Simulation summary

- tetragonal intermetallic Pt8Ni (I4/mmm, No. 139), (100) facet, 4.1 Å slab: GAM (remark: doubtful) work function 5.1 eV
- orthorhombic Ba4BiI5 (barium bismuth iodide) (Immm, No. 71), V(I)⁰ defect (4-fold site), 30 atoms/cell: r²SCAN net spin magnetization integrated over the cell 1 μ_B, maximum site-projected spin moment 0.040 μ_B
- tetragonal SrTiO3 (I4/mcm), W substituting for Ti, 1 in 8: r²SCAN lattice parameter a 5.534 Å, cell parameter along the c axis 7.854 Å, average bond length at the dopant site (6 nearest neighbors) 1.934 Å, relative variation of the volume per atom 0.936 %
- cubic BaSnO3 (Pm-3m), Zn substituting for Sn, 1 in 8: r²SCAN+D3(BJ) calculated maximum bandgap in the neighbourhood of the Fermi energy 1.968 eV, calculated gap between the highest occupied and lowest unoccupied levels 0.000 eV; vs experiment: undoped BaSnO3 (perovskite, Pm-3m): band gap = 3.1 eV
- Sr2Zn4InAl3 (C222): GGA-PBEsol density of electronic states g(E) within roughly 0.4 eV on either side of the Fermi level 0.376 states/eV per atom
- orthorhombic HfTi3Cr2Si4 (hafnium titanium chromium silicide) (Amm2, No. 38): GGA-PBEsol mean Ti–neighbor distance (15 nearest neighbors) 2.902 Å
- trigonal La3Y2LuO9 (lanthanum yttrium lutetium oxide) (P3m1, No. 156), N(O) defect (next to 2 La, 1 Lu and 1 Y), with 11.1% nitrogen: LDA (remark: doubtful: differences from other cells or methods may come from unequal k-meshes, smearings or other settings) maximum site-projected spin moment 0.264 μ_B
- trigonal InAlB4N6 (P3m1, No. 156), Zn(Al) defect, sublattice concentration 1/4: GGA-PBEsol energy of substitution 2.8 eV
- tetragonal Mn2CuGe (manganese copper germanide) (P4/mmm, No. 123), V(Ge)⁰ defect, 32 atoms/cell: BLYP (remark: doubtful) net spin magnetization integrated over the cell 44.08 μ_B
- Co3CuS8 (R-3), Te substituting for S (next to 3 Co and 1 S), 1 in 16: r²SCAN energy of substitution 0.9 eV
- monoclinic Ge7S2Se2Te3 (Cm, No. 8): HSE06 calculated maximum bandgap in the neighbourhood of the Fermi energy 0.617 eV, calculated gap between the highest occupied and lowest unoccupied levels 0.617 eV
- triclinic KAgCdSe2 (potassium silver cadmium selenide) (P-1, No. 2), S(Se) defect, sublattice concentration 1/12: ωB97X calculated maximum bandgap in the neighbourhood of the Fermi energy 6.962 eV, calculated gap between the highest occupied and lowest unoccupied levels 6.962 eV
- monoclinic Mo2As3 (molybdenum arsenide) (C2/m, No. 12): r²SCAN volumetric mass density 7.935 g/cm^3, nearest-neighbor distance averaged over all atoms 2.509 Å, lattice parameter a 13.41 Å, b-axis length 3.275 Å, cell parameter along the c axis 9.665 Å, conventional unit cell angle β 124.7 deg; vs experiment: b = 3.235, c = 9.643 Å (quoted from ICSD 43184, on the paper's own axes)
- K2CaSnO4 (P2/m), neutral K vacancy (site 1 of 2), 32-atom cell, from the pure elements: LDA (remark: doubtful: it includes the strain energy of another functional's geometry) formation energy E_f 3.6 eV
- La3Y2ScTe6 (C2/m): HSE06 density of electronic states g(E) within roughly 0.4 eV on either side of the Fermi level 0.538 states/eV per atom
- orthorhombic Mg2Cd3Se2Te3 (Imm2, No. 44), (100) facet, 4.5 Å slab: GGA-PBEsol EA 3.7 eV
- trigonal CsLiSnCl6 (cesium lithium tin chloride) (P312, No. 149), (11-20) facet, 6.5 Å slab: GGA-PBEsol EA 4.4 eV
- Ti5NiGa4 (P4/mmm), (110) surface, 5.9 Å film: HISS calculated VBM–CBM gap 0.0 eV
- trigonal Ca2MgS3 (calcium magnesium sulfide) (P-3m1, No. 164), Sb(Mg) defect, sublattice concentration 1/4: GGA-PBEsol energy of substitution 4.1 eV
- trigonal MnSeTe (P3m1, No. 156), two-dimensional structure, 1 monolayer: rVV10 magnetic moment 1.0 μ_B/atom
- LaIrNi2 (R3m), Ag substituting for Ir, 1 in 8: r²SCAN lattice parameter a 4.238 Å, cell parameter along the c axis 14.56 Å, average bond length at the dopant site (7 nearest neighbors) 2.652 Å, relative variation of the volume per atom 0.066 %
- orthorhombic intermetallic Ti2W10AlCu3 (Fmm2, No. 42): SevenNet-0 (machine-learned potential) incompressibility 278 GPa
- delafossite CuInO2 (R-3m), Se substituting for O, 1 in 14: HSE06 calculated maximum bandgap in the neighbourhood of the Fermi energy 1.690 eV, calculated gap between the highest occupied and lowest unoccupied levels 1.690 eV
- hexagonal intermetallic CaPt4Al6 (P-6m2, No. 187), Al(Pt)⁰ defect (10-fold site), 66-atom supercell, referenced to the pure elements: GGA-PBEsol formation energy E_f 1.8 eV